According to r²SCANh, Pb3Y5 (space group P6_3/mcm) has a ΔE_f of -0.78 eV per atom. Experiment gives it a formation enthalpy of -519 kJ/mol (give or take 0.037, by direct synthesis calorimetry). According to PBE, rutile-type IrO2 has a ΔE_f of -0.79 eV per atom. As measured, IrO2 (P42/mnm) has a formation enthalpy of -250 kJ/mol. According to BEEF-vdW, with its ensemble's spread, α-Rh2O3 has a ΔE_f of -0.66 eV per atom. In the lab, Rh2O3 (phase not stated) shows a formation enthalpy of -383 kJ/mol (298 K). According to r2SCAN, cubic perovskite SnBaO3 has a ΔE_f of -2.46 eV per atom.